rVV10 run on trigonal GST124 finished: atomic volume = 31.6 Å^3/atom
PBE run on β-TaNO (P2_1/c), -4.5% equibiaxial strain in (001) finished: unit cell dimension a = 4.783 Å, b-axis lattice constant = 4.838 Å, lattice constant c = 5.398 Å, density ρ = 11.31 g/cc, avg. NN distance rNN = 1.976 Å, minimum first-shell distance around O = 1.955 Å; vs lab value: TaNO (baddeleyite (monoclinic), P21/c): a = 4.967, b = 5.035, c = 5.183 Å (300 K, powder XRD, on the paper's own axes)
PET-OMat-S (machine-learned potential) run on triclinic TaVMoO8 (P1), ordering with P1 symmetry, 80% of pairs unlike finished: atomic volume = 13.8 Å^3/atom
PET-OMat-S (machine-learned potential) run on orthorhombic CoFe (Cmmm) finished: total energy with respect to the CsCl structure type = 43.07 meV per atom
PBE run on rhombohedral CrGa3Al2 (R-3c) finished: net magnetic moment μ = 0.00 μ_B/atom
WC run on cubic lanthanum gallate (LaGaO3) (Pm-3m), external pressure of 2 GPa finished: computed VBM–CBM gap = 3.34 eV; vs lab value: LaGaO3 (orthorhombic perovskite, Pnma) at ambient pressure: band gap 4.4 eV
WC run on tetragonal Al3PSb2 (I-4m2) finished: formation energy = -0.24 eV per atom
LDA run on HfZrSn2Te8, sheet, +0.75% biaxial strain in its plane finished: density of states N(E) averaged over approximately EF ± 0.2 eV = 0.361 states/eV per atom
PBEsol run on rhombohedral Ag2MgC2O6 (R-3), cell parameters taken from Na2MgC2O6 (remark: without LO-TO splitting) finished: maximum zone-center phonon frequency (no LO-TO splitting) = 1409 1/cm
revPBE+D3(BJ) run on Bi4SSe2Te3, sheet (remark: doubtful) finished: electron affinity (EA) = 4.48 eV
r2SCAN run on orthorhombic titanium orthosilicate (TiSiO4) (Pmn2_1), cell parameters taken from SnSiO4 finished: avg. NN distance rNN = 1.842 Å, average distance from the Ti site to its 6 nearest neighbors = 2.003 Å
HSE06@PBE run on trigonal GeBi4Te7 (P-3m1), external pressure of 2 GPa (remark: doubtful: the step to a band edge, which was taken from another method's bands, may not hold here) finished: computed VBM–CBM gap = 0.58 eV; vs lab value: GeBi4Te7 (P-3m1) at ambient pressure: band gap 0.21 eV (powder, temperature dependence of resistivity in the intrinsic region)
LAK run on tetragonal Ti3VO8 (P-4m2), external pressure of 7.5 GPa finished: net magnetic moment μ = 0.08 μ_B/atom
HSE06@PBE run on γ-tungsten(VI) oxide, +2% uniaxial deformation along [010] finished: computed lowest direct bandgap = 3.010 eV; vs lab value: unstrained WO3 (P21/c): smallest direct gap 3.5 eV (direct optical gap, photoelectrochemical)
r2SCAN+D3(BJ) run on t-tellurium, +1.5% uniaxial deformation along [11-20] finished: atomic volume = 34.4 Å^3/atom; vs lab value: unstrained Te (P3121): volume 33.99 Å³/atom (diffraction)
r2SCAN run on cubic iron(II) oxide (FeO) (Fm-3m) finished: density of states N(E) averaged over approximately EF ± 0.2 eV = 0.595 states/eV per atom, mean Fermi speed = 3.412 10⁵ m/s, degree of spin polarisation around EF = -99.48 %, largest atomic spin magnetic moment = 3.611 μB; vs lab value: ordered moment 4.03 μB (for Fe, for the composition Fe₀.₉₉O, at 8 K, by neutron diffraction, on a powder)
MACE-MPA-0 (machine-learned potential) run on rhombohedral YSc2In2N5 (R3m) finished: incompressibility = 169 GPa
SevenNet-0 (machine-learned potential) run on orthorhombic FeCoPtNi (Pmmm) finished: atomic volume = 12.4 Å^3/atom
LDA run on orthorhombic MgSn2Cd2S5 (Imm2), +1.6% equibiaxial strain in (010) finished: atomic volume = 21.0 Å^3/atom
r2SCAN run on rhombohedral Zr3CN (R-3), +0.8% uniaxial deformation along [0001] finished: unit cell dimension a = 5.686 Å, lattice constant c = 16.10 Å, density ρ = 6.623 g/cc, avg. NN distance rNN = 2.294 Å, minimum first-shell distance around N = 2.293 Å, maximum distance from N to its first-shell neighbors = 2.328 Å
PET-OMat-S (machine-learned potential) run on orthorhombic CoPdGeSi (Pmm2) finished: shear modulus (VRH average) = 50.87 GPa, modulus of elasticity (Hill average) = 137.6 GPa, ν (Hill average) = 0.353
PET-OMat-S (machine-learned potential) run on hexagonal ZrCr3B2 (P6/mmm) (remark: without LO-TO splitting) finished: maximum zone-center phonon frequency (no LO-TO splitting) = 722 1/cm
PBEsol run on monoclinic chromium(III) oxychloride (CrOCl) (P2/c) finished: net magnetic moment μ = 0.00 μ_B/atom
PBEsol run on NiAl (C2/m), -1% biaxial strain in the (010) plane finished: atomic volume = 12.1 Å^3/atom; vs lab value: unstrained NiAl (Pm-3m): volume 11.96 Å³/atom (diffraction)
PBEsol run on HfNiGeSi (Pmn21), -1.2% biaxial strain in the (010) plane finished: unit cell dimension a = 3.832 Å, b-axis lattice constant = 5.781 Å, lattice constant c = 5.226 Å, density ρ = 9.693 g/cc, avg. NN distance rNN = 2.421 Å, minimum first-shell distance around Ni = 2.316 Å
SCAN run on rutile-type manganese(II) fluoride, +1.2% equibiaxial strain in (001) (remark: not the ground state) finished: net magnetic moment μ = 1.67 μ_B/atom
PBEsol run on orthorhombic IrCrO4 (Cmmm) (remark: not the ground state) finished: net magnetic moment μ = 0.00 μ_B/atom
PET-OMat-S (machine-learned potential) run on monoclinic ordered RuGe0.5Si0.5 (P2_1), +0.5% equibiaxial strain in (001) finished: atomic volume = 14.0 Å^3/atom
rev-vdW-DF2 run on Ge4Se3S (Pc) finished: density ρ = 5.079 g/cc, avg. NN distance rNN = 2.543 Å, unit cell dimension a = 5.830 Å, b-axis lattice constant = 10.87 Å, lattice constant c = 5.827 Å, interaxial angle β in the conventional cell = 97.67 °
PBEsol run on rhombohedral Li5NCl2 (R-3m), external pressure of 12 GPa finished: computed VBM–CBM gap = 1.76 eV
PBEsol run on anatase titanium dioxide (I4_1/amd) finished: computed lowest direct bandgap = 2.376 eV; vs lab value: smallest direct gap 3.5 eV (anatase)
PBEsol run on orthorhombic AuAg3 (Cmmm), under +2.4% shear between [010] and [100] finished: density of states N(E) averaged over approximately EF ± 0.2 eV = 0.276 states/eV per atom